First-principles data

Q: What does optB86b-vdW give for Ga6GeIO13F3 [Cm]?
A: The net magnetization is 0.00 μ_B/atom.

Measurements on FeAsO4 (P21/c) find a formation enthalpy of -899 kJ/mol, or -1.553 eV/atom (298.15 K, calorimetry).
Q: What does r2SCAN+U give for FeAsO4 [P-1]?
A: The formation energy per atom is -1.54 eV per atom.

Q: What does HSE06 give for Al5Si18C20PN4 [Pm]?
A: The theoretical energy gap is 2.59 eV.

Q: What does r²SCAN give for CrNbO4 (001) [Pbcn]?
A: The r2SCAN molecular adsorption energy of H2 is -0.24 eV.

Q: What does r²SCAN give for Bi5NiPd10Te7 [Cm]?
A: The rigidity modulus is 25 GPa and the E is 69 GPa.

Q: What does r²SCAN give for Ru4GaAl4Ge [Pmm2]?
A: The net magnetization is 0.00 μ_B/atom.

Q: What does r²SCAN give for Ta8Nb4N11 (01-15) [R-3m]?
A: The surface formation energy is 3.08 J/m2.

Task: estimate the r2SCAN+rVV10 result for Ba2CuP2 (201) [C2/m].
Answer: electron work function 2.19 eV

Q: What does r²SCAN give for W3SeF16 [P1]?
A: The high-frequency dielectric constant ε∞ (r2SCAN) is 2.51.

Task: estimate the HSE06 result for InAsO4 [I-4].
Answer: net magnetization 0.00 μ_B/atom

Q: What does r²SCAN give for Y2Hf2N3 [R-3m]?
A: The B0 is 180 GPa.

Q: What does r²SCAN give for LaCu5P3 [Cmcm]?
A: The rigidity modulus is 52 GPa and the E is 136 GPa.

Q: What does r²SCAN give for Sc2GaTe [Cmcm]?
A: The formation energy per atom is -1.02 eV per atom.

Task: estimate the HSE06 (on a learned potential's structures, which DFT didn't relax again where its forces were small, with any size correction from that potential's own relaxations, and in HSE06's lattice) result for ordered Ga0.5Al1.5O3 [Ia-3] (ion: Cu, by: interstitial, directions: 1).
Answer: lowest barrier to long-range interstitial Cu migration with the HSE06 hybrid functional 1.54 eV

Task: estimate the r2SCAN+rVV10 result for Ga2SeS2 [P-3m1].
Answer: formation energy per atom -0.69 eV per atom

Q: What does HSE06 give for Sr2TeSe5 [Cmm2]?
A: The theoretical energy gap is 1.78 eV.